Computed values

Ga5Al3Sb8 (Amm2)
functional: PET-OMAD-S (machine-learned potential)
volume per atom: 29 A^3/atom

PoTe3Cl4 (Cm)
functional: HSE06+D3(BJ)
volume per atom: 28 A^3/atom

chalcostibite copper antimony disulfide (Pnma), -0.5% uniaxial strain parallel to [001]
functional: r2SCAN+rVV10
volume per atom: 20 A^3/atom
experiment: unstrained CuSbS2 (Pnma): volume = 20.69 Å³/atom (diffraction)

YLuNbAsO8 (I-4m2)
functional: PET-OMAD-S (machine-learned potential)
volume per atom: 14 A^3/atom

V4SnN2Se (P-6m2)
functional: DFT (PBEsol)
volume per atom: 12 A^3/atom

Hf2S3Te (P3m1)
functional: DFT-LDA
volume per atom: 23 A^3/atom

Rb3K3TeS2Se3 (R3)
functional: PET-OMat-S (machine-learned potential)
volume per atom: 38 A^3/atom

V3AlC2 (P6_3/mmc)
functional: optB86b-vdW
volume per atom: 11 A^3/atom

Hf4InAl (P-6m2)
functional: TM
volume per atom: 20 A^3/atom

Cd3Hg2Se5 (I-4m2)
functional: MACE-MPA-0+D3(BJ) (machine-learned potential)
volume per atom: 29 A^3/atom

Ag3H2F (Immm), at 1.5 GPa
functional: MACE-MPA-0 (machine-learned potential)
volume per atom: 13 A^3/atom

Al3InN4 (P-43m)
functional: DFT (PBEsol)
volume per atom: 12 A^3/atom

KAg2SbSe4 (I-42m)
functional: DFT (PBEsol)
volume per atom: 28 A^3/atom

Sb4Al4NAs7 (R3m)
functional: DFT-LDA
volume per atom: 25 A^3/atom

HfTiRuPtSb2 (Cc), +0.8% uniaxial strain parallel to [010]
functional: DFT (PBEsol)
volume per atom: 20 A^3/atom

La2Mn2O3Te2 (I4/mmm), ε_biax = -2.4% in the (100) plane
functional: MACE-MPA-0 (machine-learned potential)
volume per atom: 20 A^3/atom